compound	symmetry	system	method	remark	result	measured
CdS₂SeZn₂	P3m1	neutral point defect Oᵢ, 24-atom cell	r²SCAN	-	calculated widest band gap in the vicinity of the Fermi level 1.329 eV; calculated E_gap (HOMO-LUMO) 1.329 eV	-
rock salt BaSe	-	neutral point defect Hᵢ, 32-atom cell	HSE06@PBE	-	calculated widest band gap in the vicinity of the Fermi level 1.231 eV; calculated E_gap (HOMO-LUMO) 1.112 eV; total spin moment ms of the cell 1 μ_B; maximum site-projected spin moment 0.126 μ_B	undoped BaSe (Fm-3m): band gap 3.58 eV
Hf2N2O	C2/m	neutral Hf vacancy (next to 4 N and 2 O), 30-atom cell	PBE	-	calculated widest band gap in the vicinity of the Fermi level 1.482 eV; calculated E_gap (HOMO-LUMO) 0.460 eV	-
wurtzite GaP	-	neutral point defect Vac_Ga, 36-atom cell	PBE	doubtful: the moment doesn't fit the electron count, so bands are partly filled on this k-mesh	calculated widest band gap in the vicinity of the Fermi level 1.241 eV; calculated E_gap (HOMO-LUMO) 0.000 eV	GaP (wurtzite, P63mc): band gap 2.13 eV (nanostructure, 4 K)
NbO₅V	Cc	point defect N_O (site 5 of 5), 10% N	HSE06	doubtful	calculated widest band gap in the vicinity of the Fermi level 1.442 eV	-
ordered Cs₀.₂₅K₀.₇₅Cl	Pm-3m	neutral point defect K_Cs, 32-atom cell	PBE	-	calculated widest band gap in the vicinity of the Fermi level 4.630 eV; calculated E_gap (HOMO-LUMO) 4.630 eV	-
BiLaO₆Sc₂	R3	-	HSE06	-	calculated widest band gap in the vicinity of the Fermi level 4.190 eV; calculated E_gap (HOMO-LUMO) 4.190 eV	-
ordered Na₀.₅Li₀.₅Ta₀.₅Nb₀.₅O₃	R3	neutral point defect Li_Na, 40-atom cell	LDA	-	calculated widest band gap in the vicinity of the Fermi level 3.070 eV; calculated E_gap (HOMO-LUMO) 3.070 eV	-
SnSiO4	P-421m	neutral O vacancy (next to 2 Si and 1 Sn), 24-atom cell	HSE06	-	calculated widest band gap in the vicinity of the Fermi level 2.765 eV; calculated E_gap (HOMO-LUMO) 2.765 eV	-
Cd₃S₅SeZn₃	P3m1	-	PBEsol	-	calculated widest band gap in the vicinity of the Fermi level 0.573 eV; calculated E_gap (HOMO-LUMO) 0.573 eV	-
Al₂Ga₃InN₆	Cm	point defect S_N (next to 3 Al and 1 Ga), 1 in 18	PBE	-	calculated widest band gap in the vicinity of the Fermi level 1.442 eV; calculated E_gap (HOMO-LUMO) 0.000 eV	-
Cd₅MgSe₃Te₃	P3m1	point defect S_Te (next to 3 Cd and 1 Mg), 1 in 9	PBEsol	-	calculated widest band gap in the vicinity of the Fermi level 0.246 eV; calculated E_gap (HOMO-LUMO) 0.246 eV	-
ordered MoS₁.₂₅Se₀.₇₅	Pm	-	GFN1-xTB (tight binding)	doubtful: it relaxed to a cell whose proportions differ from the given one's by over 8%	calculated widest band gap in the vicinity of the Fermi level 0.925 eV; calculated E_gap (HOMO-LUMO) 0.925 eV	-
As₅Ga₆P	P3m1	point defect Si_Ga (site 4 of 6), 1 in 18	HSE06	doubtful	calculated widest band gap in the vicinity of the Fermi level 0.924 eV; total spin moment ms of the cell 0.468 μ_B; maximum site-projected spin moment 0.037 μ_B	-
CdZnIn4O8	F-43m	neutral O interstitial, 28-atom cell	PBE0@PBE	doubtful	calculated widest band gap in the vicinity of the Fermi level 2.726 eV	-
2H-MoS2	P63/mmc	Cl substituting for S, under +1.5% of biaxial strain in the (0001) plane, 1 in 16	LDA	-	calculated widest band gap in the vicinity of the Fermi level 0.372 eV; calculated E_gap (HOMO-LUMO) 0.000 eV	-
6H-SiC	P63mc	-	HSE06	-	calculated widest band gap in the vicinity of the Fermi level 2.966 eV; calculated E_gap (HOMO-LUMO) 2.966 eV	band gap 3.0 eV (6H, indirect)
rutile GeO₂	-	-	HSE06@PBE	-	calculated widest band gap in the vicinity of the Fermi level 3.630 eV; calculated E_gap (HOMO-LUMO) 3.630 eV	band gap 4.68 eV (rutile)
CdI2-type Se₂Sn	-	-	PBEsol0	-	calculated widest band gap in the vicinity of the Fermi level 1.810 eV; calculated E_gap (HOMO-LUMO) 1.810 eV	band gap 1.0 eV (1T layered hexagonal (trigonal), optical absorption)
ordered Rb₀.₅K₀.₅Br₀.₅I₀.₅	R3m	point defect S_Br, 1 in 7	HSE06	-	calculated widest band gap in the vicinity of the Fermi level 3.093 eV; calculated E_gap (HOMO-LUMO) 1.858 eV; total spin moment ms of the cell 1 μ_B; maximum site-projected spin moment 0.509 μ_B	-
NiO₆Sr₂Te	I4/m	point defect La_Sr, 1 in 10	HSE06	not the ground state; doubtful: the moment doesn't fit the electron count, so bands are partly filled on this k-mesh	calculated widest band gap in the vicinity of the Fermi level 3.380 eV; calculated E_gap (HOMO-LUMO) 0.000 eV; total spin moment ms of the cell 9.25 μ_B; maximum site-projected spin moment 1.677 μ_B	undoped NiO6Sr2Te (C2/m): band gap 3.71 eV (powder, 298 K, diffuse reflectance)
Ga2AlInO6	R3	-	PBE0@PBE	-	calculated widest band gap in the vicinity of the Fermi level 5.072 eV; calculated E_gap (HOMO-LUMO) 5.072 eV	-
Cd3Zn5S8	P3m1	Mg substituting for Zn (site 1 of 5), 1 in 15	HSE06@PBE	-	calculated widest band gap in the vicinity of the Fermi level 2.394 eV; calculated E_gap (HOMO-LUMO) 2.394 eV	-
NbO₄Sb	Pna2₁	neutral point defect Nbᵢ, 48-atom cell	HSE06@PBE	doubtful	calculated widest band gap in the vicinity of the Fermi level 1.091 eV	undoped NbO4Sb (Pna21): band gap 3.1 eV (powder, diffuse reflectance)
GeSi5N8	Pm	-	SCAN	-	calculated widest band gap in the vicinity of the Fermi level 4.381 eV; calculated E_gap (HOMO-LUMO) 4.381 eV	-
ordered Cd₀.₅Zn₀.₅S₀.₅Se₀.₅	P3m1	point defect Cu_Zn, 1 in 9	HSE06	doubtful: the step to a band edge, which was taken from another method's bands, may not hold here	calculated widest band gap in the vicinity of the Fermi level 1.274 eV; calculated E_gap (HOMO-LUMO) 0.146 eV	Cd0.5Zn0.5S0.5Se0.5 (wurtzite, P63mc): band gap 2.43 eV (film, 300 K, optical transmission)
GeN₂Zn	R3m	point defect Bi_Ge, 1 in 7	PBE	-	calculated widest band gap in the vicinity of the Fermi level 1.013 eV; calculated E_gap (HOMO-LUMO) 0.000 eV	undoped GeN2Zn (Pna21): band gap 3.2 eV (powder, diffuse reflectance at room temperature)
alpha-OPb	P4/nmm	point defect Ga_Pb, 1 in 16	r²SCAN	-	calculated widest band gap in the vicinity of the Fermi level 1.024 eV; calculated E_gap (HOMO-LUMO) 0.696 eV	OPb (P4/nmm): band gap 1.94 eV (an indirect gap, at 300 K, by optical absorption, on a single crystal)
corundum-type O₃Rh₂	-	neutral point defect Oᵢ, 40-atom cell	HSEsol	-	calculated widest band gap in the vicinity of the Fermi level 2.417 eV; calculated E_gap (HOMO-LUMO) 2.417 eV	undoped O3Rh2 (I, R-3c): band gap 1.4 eV
GeSi5	P-1	neutral Ge vacancy, 24-atom cell	HSE06@PBE	doubtful: the cell, or its vacuum, may be too small for this result	calculated widest band gap in the vicinity of the Fermi level 0.773 eV; calculated E_gap (HOMO-LUMO) 0.773 eV	-
Ge₃N₄	I-43d	point defect Sn_Ge, 1 in 12	PBE	-	calculated widest band gap in the vicinity of the Fermi level 1.255 eV; calculated E_gap (HOMO-LUMO) 1.255 eV	-
ordered Mg₀.₅Zn₀.₅S₀.₅Se₀.₅	P3m1	-	HSE06@PBE	-	calculated widest band gap in the vicinity of the Fermi level 2.899 eV; calculated E_gap (HOMO-LUMO) 2.899 eV	-